{"formula": "H4NBr(110) surface", "sg": "No. 215", "case": "8.4 Å thin film", "xc": "PBE+D3(BJ)", "ionization potential [eV]": 5.50}
{"formula": "CuGaSSe(010) surface", "sg": "No. 9", "case": "3.9 Å thin film", "xc": "r2SCAN", "ionization potential [eV]": 5.82}
{"formula": "Ga2AlN3", "sg": "Immm", "case": "(010) surface, 4.2 Å film", "xc": "PBE0@PBE", "ionization potential [eV]": 5.67}
{"formula": "HfPtS2Se2", "sg": "No. 6", "case": "freestanding sheet, 1-layer", "xc": "r2SCAN+D3(BJ)", "remark": "doubtful", "ionization potential [eV]": 5.68}
{"formula": "tin monoxide", "sg": "No. 31", "case": "freestanding sheet, 4-layer", "expt.": "SnO (P4/nmm): ionisation energy = 4.65 eV (film, p-type, measured in air, photoelectron spectroscopy in air)", "xc": "rev-vdW-DF2", "ionization potential [eV]": 5.14}
{"formula": "GaAlS3(010) surface", "sg": "No. 8", "case": "5.4 Å thin film", "xc": "PBE+D3(BJ)", "ionization potential [eV]": 5.74}
{"formula": "Ge2SSe", "sg": "No. 26", "case": "freestanding sheet, 2-layer", "expt.": "Ge2SSe (alloy, Pnma): ionisation energy = 5.6 eV (XPS)", "xc": "rev-vdW-DF2", "ionization potential [eV]": 4.91}
{"formula": "Hf3ZrS4Se4", "sg": "No. 156", "case": "freestanding sheet, 1-layer", "xc": "LDA", "ionization potential [eV]": 5.91}
{"formula": "orthorhombic magnesium germanium nitride(100) surface", "sg": "No. 33", "case": "5.5 Å thin film", "xc": "PBE", "ionization potential [eV]": 4.89}
{"formula": "SnGeSi(11-20) surface", "sg": "No. 156", "case": "slab thickness 8.3 Å, H-passivated", "xc": "r2SCAN", "ionization potential [eV]": 4.69}
{"formula": "In4Te2SeS", "case": "freestanding sheet", "xc": "PBE+D3(BJ)", "ionization potential [eV]": 5.65}
{"formula": "boron arsenide", "sg": "No. 194", "case": "freestanding sheet, 1-layer", "xc": "LDA", "ionization potential [eV]": 5.11}
{"formula": "In4AlPAs4(11-20) surface", "sg": "No. 160", "case": "6.4 Å thin film", "xc": "PBE+D3", "ionization potential [eV]": 5.03}
{"formula": "3C-SiC", "sg": "F-43m", "case": "(110) surface, 7.7 Å film, hydrogen-capped", "xc": "HSE06@PBE", "ionization potential [eV]": 5.72}
{"formula": "ScAlN2", "sg": "P3m1", "case": "(11-20) surface, 6.7 Å film", "xc": "HSE06", "ionization potential [eV]": 5.06}
{"formula": "indium oxide", "case": "slab cut parallel to the (0001) plane, about 10 Å thick, with gallium in place of the outermost indium", "xc": "PBE", "ionization potential [eV]": 6.98}
{"formula": "InGaAs2", "sg": "Pmn21", "case": "(100) surface, 8.3 Å film", "xc": "PBE", "ionization potential [eV]": 4.85}
{"formula": "TaVO5", "sg": "P21/m", "case": "(010) surface, 9.3 Å film", "xc": "r2SCAN", "ionization potential [eV]": 6.67}
{"formula": "titanium(III) oxide(0001) surface", "sg": "No. 167", "case": "6.9 Å thin film", "xc": "r2SCAN", "ionization potential [eV]": 3.36}
{"formula": "Ga2PSb(11-20) surface", "sg": "No. 156", "case": "6.2 Å thin film", "xc": "PBEsol", "ionization potential [eV]": 5.07}
{"formula": "wulfenite (lead molybdate)", "sg": "No. 88", "case": "(001) face, 9.0 Å thin film", "xc": "PBEsol", "ionization potential [eV]": 6.90}
{"formula": "GaAlO3(0001) surface", "sg": "No. 148", "case": "4.5 Å thin film", "xc": "HSE06@PBE", "ionization potential [eV]": 7.20}
{"formula": "SrF2", "case": "(111) film, about 10 Å thick, with H for the outermost F", "xc": "PBE", "ionization potential [eV]": 5.57}
{"formula": "tin dioxide(0001) surface", "sg": "No. 154", "case": "14.6 Å thin film", "expt.": "SnO2 (P42/mnm): ionisation energy = 8.6 eV", "xc": "PBE", "ionization potential [eV]": 7.26}